DFT results

* AlPTe₂Se₂ in P1: DD-RSH-CAM calculated band gap 1.55 eV
* CsICl₆ in R3̄: PBEsol+D3(BJ) m_e* 1.06 m_e
* Nb₃SnC in Cmcm: PBEsol mean atomic volume 15.9 Å3/atom
* La2AgAs2O in C2/m, -0.8% uniaxial strain along [001]: PBEsol E(ε) − E(0) 0.230 meV per atom, uniaxial stress σ (positive in tension) -0.381 GPa
* Ag3In2 in Fddd: LDA (VWN) density of electronic states g(E) within roughly 0.2 eV on either side of the Fermi level 0.308 states/eV per atom
* Pb2HgZn2Se5 in R3m: r2SCAN mean atomic volume 29.6 Å3/atom
* TaCo in Pm3̄m: optB88-vdW (remark: not the ground state) magnetization M 0.82 Bohr magnetons per atom
* NaSbTe₂ in P1, ordered, space group P1, 58% unlike pairs: LDA calculated band gap 0.65 eV [observed: NaSbTe2 (alloy, Fm-3m): band gap = 0.47 eV]
* CrRu₂MoN₄ in P3̄m1: SevenNet-0 (machine-learned potential) (remark: without LO-TO splitting) highest-frequency Γ mode without LO–TO splitting 584 cm-1
* TlAuSe in P4/nmm: rev-vdW-DF2 E_f -0.08 eV atom⁻¹
* Ni5AlSe2 in I4/mmm, +2.25% biaxial strain in the (001) plane: r²SCAN+D3(BJ) density of electronic states g(E) within roughly 0.2 eV on either side of the Fermi level 0.551 states/eV per atom, E(ε) − E(0) 5.991 meV per atom, average in-plane stress (σ_xx + σ_yy)/2 (tensile > 0) 2.965 GPa
* SrLaAgSe3 in C2/m, +1.5% biaxial strain in the (010) plane: HSE06 calculated smallest direct gap 1.750 eV, E(ε) − E(0) 3.506 meV per atom, average in-plane stress (σ_xx + σ_yy)/2 (tensile > 0) 1.234 GPa
* CrFe₅Tl₂ in I4/mmm: PBEsol mean atomic volume 13.8 Å3/atom
* In2Al2NAs3 in P3m1: r2SCAN mass density 4.884 g/cm3, average nearest-neighbor distance ⟨d_NN⟩ 2.366 angstrom, lattice parameter along the a axis 3.944 angstrom, unit-cell parameter c 13.19 angstrom, mean Al-site bond distance (CN = 4) 2.386 angstrom
* hexagonal SrNiO₃: evGW@r²SCAN calculated smallest direct gap 4.190 eV, median energy of optical transitions 6.424 eV
* Ti3Co2NiSi3 in P3m1, on the lattice of Hf3Co2NiSi3: r2SCAN average nearest-neighbor distance ⟨d_NN⟩ 2.435 angstrom, average first-shell bond length around the Ti site 2.723 angstrom